When SnPb2CGe2 (space group #156) is calculated with PBEsol, the ΔE_f is 0.74 eV per atom.
We ran LDA on ZrAg (space group #166) and found that its ΔE_f is 0.04 eV per atom.
We ran PET-OMat-S (machine-learned potential) on CaCuP (space group #194) and found that its ΔE_f is -0.88 eV per atom.
When Al6PAs3Sb2 (space group P3m1) is calculated with PET-OMat-S (machine-learned potential), the ΔE_f is -0.34 eV per atom.
We ran PBE+U on NaLiMn2O3 (space group #19) and found that its ΔE_f is -1.89 eV per atom.
When Fe2MnPd3Ni2 (space group Amm2) is calculated with PET-OMat-S (machine-learned potential) (remark: not the ground state), the ΔE_f is -0.06 eV per atom.
We ran r2SCAN on ZrNbCN (space group #123) and found that its ΔE_f is -1.29 eV per atom.
We ran MACE-MPA-0 (machine-learned potential) on In3GaAlN5 (space group #8) and found that its ΔE_f is -0.09 eV per atom.
We ran LDA on ZrSe (space group #194) and found that its ΔE_f is -1.46 eV per atom.
We ran LDA on RuMo2Si6 (space group #164) (remark: doubtful: it includes the strain energy of another functional's geometry) and found that its ΔE_f is -0.14 eV per atom.
When dicobalt germanide (space group #62) is calculated with SCAN (remark: doubtful: it includes the strain energy of another functional's geometry), the ΔE_f is -0.10 eV per atom.
When InGaAsSb (space group #160) is calculated with PET-MAD-S 1.6 (machine-learned potential), the ΔE_f is -0.32 eV per atom.
We ran PET-OMat-S (machine-learned potential) on Fe9PtNi2 (space group #123) and found that its ΔE_f is 0.00 eV per atom.
When HfZr2N3 (space group #164) is calculated with PET-MAD-S 1.6 (machine-learned potential), the ΔE_f is -1.96 eV per atom.
Experiment gives YBa2Cu3O7 (Pmmm) a formation enthalpy of -2660 kJ/mol (solution calorimetry). We ran r2SCAN on YBCO (YBa2Cu3O7) and found that its ΔE_f is -2.05 eV per atom.
We ran SevenNet-0 (machine-learned potential) on AgLaF4 (space group P-6m2) and found that its ΔE_f is -2.92 eV per atom.